Q: What does PBEsol give for tetragonal argentic oxide (AgO) (space group P4_2/mmc) (+0.75% biaxial strain parallel to (001))?
A: The lattice constant a is 3.251 Å, the lattice constant c is 5.435 Å, the density is 7.163 g/cm³, the mean distance to the nearest neighbour is 2.119 Å, the shortest distance from Ag to its first shell of neighbours is 2.119 Å and the longest distance from Ag to its first shell of neighbours is 2.119 Å.
Measurements on unstrained AgO (P21/c) find a density of 7.483 g/cm³ (298 K).

Q: What does PET-OMat-S (machine-learned potential) give for orthorhombic MgTiGeO5 (space group Amm2) (+3% biaxial strain parallel to (100))?
A: The volume is 12 Å³ per atom.

Task: estimate the PBEsol result for rock-salt zirconium(IV) carbide (space group Fm-3m).
Answer: density of states within about 0.2 eV of the Fermi level 0.153 states/eV per atom, mean Fermi velocity 5.636 10⁵ m/s, shear modulus (Hill average) 173.5 GPa, Young's modulus (Hill average) 418.5 GPa, elastic constant C11 505.1 GPa and elastic constant C12 103.8 GPa
Experimentally, it has a shear modulus of 166 GPa (polycrystal, 298 K), a Young's modulus of 400 GPa (ceramic, typical value), a C11 of 472 GPa (cubic, single crystal, 298 K) and a C12 of 98.7 GPa (rock salt, single crystal).

Task: estimate the PBE result for orthorhombic IrCo5 (space group Amm2) (-1% biaxial strain parallel to (100)).
Answer: lattice constant a 4.123 Å, lattice constant b 2.551 Å, lattice constant c 13.03 Å, density 11.80 g/cm³, mean distance to the nearest neighbour 2.468 Å and shortest distance from Co to its first shell of neighbours 2.424 Å

Q: What does GLLB-SC give for t-hafnium(IV) oxide (-3.6% biaxial strain parallel to (100))?
A: The mean electron effective mass is 0.91 electron masses.

Task: estimate the PBE result for B2 TiRu (-2.4% [110] uniaxial strain).
Answer: density 8.542 g/cm³, mean distance to the nearest neighbour 2.628 Å, shortest distance from Ru to its first shell of neighbours 2.628 Å, longest distance from Ru to its first shell of neighbours 2.691 Å and mean transverse strain 0.776 %

Q: What does PBE give for fcc cobalt metal (5 GPa)?
A: The volume is 11 Å³ per atom.
Measurements on Co (Fm-3m) at ambient pressure find a volume of 11.13 Å³/atom (diffraction).

Q: What does MACE-MPA-0 (machine-learned potential) give for tetragonal HfZrGe2O8 (space group I-4) (-1.5% [001] uniaxial strain)?
A: The volume is 11 Å³ per atom.